* Cu5Sb (C2/m): mTASK density of states within about 0.2 eV of the Fermi energy 0.228 states/eV per atom
* ordered Zr0.5Ti2.5Te2 (Cmmm): rVV10 volume 23.2 Å3/atom
* CsAuCl6 (R-3): DFT-PBEsol (remark: doubtful) average high-frequency dielectric constant 4.524, directionally averaged long-wavelength refractive index 2.127
* YHfN (P-6m2): DFT (r2SCAN) enthalpy of formation -1.15 eV per atom
* La4Se5S (Pm): PET-MAD-S 1.6 (machine-learned potential) lowest Γ-point phonon frequency excluding acoustic modes (imaginary reported as negative) 47.86 cm^-1
* ordered Cs0.5Rb0.5NaS (P4mm): SOGGA11 (remark: without LO-TO splitting) top zone-centre optical mode 211 cm^-1
* TaNb2C3 (P-6m2), using the TaMo2C3 cell parameters: hybrid DFT (HSE06) density of states within about 0.4 eV of the Fermi energy 0.548 states/eV per atom
* MgZnO2 (P63mc), at 3 GPa: DFT (LDA) calculated energy band gap 1.75 eV [experimental value: MgZnO2 (alloy, P63mc): band gap 4.5 eV (film)]